[GGA-PBE] t-tellurium, (0001) face, film 6.0 angstroms in thickness: mean distance to the nearest neighbour = 3.090 Å, distance between the film's outermost nuclei = 3.363 Å, shortest distance between two atoms = 3.090 Å
[GGA-PBE] BrKO3 (R3m), (11-20) face, film 12.1 angstroms in thickness: ionization energy = 6.54 eV
[BLYP] Al2N3Y (P-3m1), (10-10) face, film 10.8 angstroms in thickness: work function = 3.40 eV
[GGA-PBE] Cl2CuLi (P3m1), (11-20) face, film 7.8 angstroms in thickness: ionization energy = 5.31 eV
[r2SCAN+rVV10] N3TiZr2 (I4/mmm), (001) face, film 6.8 angstroms in thickness (remark: doubtful: it includes the strain energy of another functional's geometry): surface energy = 1.57 J/m2
[GGA-PBEsol] wurtzite Si0.5Ge0.5 (remark: doubtful: it includes the strain energy of another functional's geometry): energy of formation = 0.03 eV/atom
[RPBE] ordered Sn0.5Ge0.5 (P3m1), neutral Sn monovacancy (site 3 of 3), germanium-rich, 24 atoms/cell (remark: doubtful: it includes the strain energy of another functional's geometry): defect formation energy = 0.38 eV
[GGA-PBEsol] W2MoSiGe5 (C2): shortest distance between two atoms = 2.596 Å
[LDA] MnSe (Fm-3m), (001) surface, 7.7 Å film: spin polarisation near the Fermi level = 4.48 %, largest spin moment on one atom = 3.808 μB
[GGA-PBEsol] As5Ga4In2P (Pm), Ge dopant on an In site (next to 2 As and 2 P), 1-in-4 replacement (remark: doubtful: it includes the strain energy of another functional's geometry): substitution energy = 0.90 eV
[GGA-PBE] Ru2ScSi2Ta (Pmn21), neutral Ru antisite on the Ta site, 24-atom supercell, elemental reference states: defect formation energy = 0.71 eV
[LDA] TaW2Mo (Cmm2), (010) surface, 9.0 Å film (remark: doubtful: it includes the strain energy of another functional's geometry): surface energy = 3.35 J/m2
[PET-MAD-S 1.6+D3(BJ) (machine-learned potential)] ordered AlAs0.5P0.5 (P-4m2): bulk modulus = 75 GPa
[GGA-PBE] Al4As2PSb (Pm), neutral Al antisite on the As site (site 1 of 2), 32-atom supercell, elemental reference states: defect formation energy = 3.28 eV
[rVV10] β-silicon nitride (P63/m), (0001) face, film 5.8 angstroms in thickness: ionization energy = 6.31 eV
[GGA-PBEsol] rock-salt tin monoselenide (Fm-3m), (001) face, film 12.1 angstroms in thickness: electron affinity = 3.79 eV; vs expt.: SnSe (orthorhombic (GeS-type, Pnma)): electron affinity = 4.03 eV ((100) face, photoemission plus optical absorption)
[optB86b-vdW] CoMn (Pm-3m), (110) face, film 4.0 angstroms in thickness: density of states within about 0.2 eV of the Fermi level = 1.601 states/eV per atom, spin polarisation near the Fermi level = 42.61 %, largest spin moment on one atom = 2.913 μB
[GGA-PBEsol] ordered Sn0.25Si0.25Ge0.5 (R3m), neutral Ge monovacancy (next to 3 Si and 1 Sn), calculated in a cell of 28 atoms: mean outward shift of the defect site's first shell of neighbours = -0.510 Å, largest shift of a host atom = 2.178 Å
[GGA-PBE] NiPdSi2 (Pmc21), Li dopant on a Pd site, Li doping level: 25%: density of states within about 0.4 eV of the Fermi level = 0.283 states/eV per atom
[LDA] Ag (Fm-3m), (001) surface, 12.0 Å film: density of states within about 0.2 eV of the Fermi level = 0.253 states/eV per atom
[SevenNet-l3i5 (machine-learned potential)] Hf2O8SiSn (I-4m2): volume = 12.2 Å³/atom
[GGA-PBE] MgCd4Se3Te2 (R3m), (11-20) surface, 8.8 Å film: ionization energy = 5.57 eV
[GGA-PBEsol] Ge2IrPd (Pmc21), (010) face, film 6.2 angstroms in thickness: density of states within about 0.2 eV of the Fermi level = 0.317 states/eV per atom
[GGA-PBEsol] γ′-AlCu3: density of states within about 0.2 eV of the Fermi level = 0.316 states/eV per atom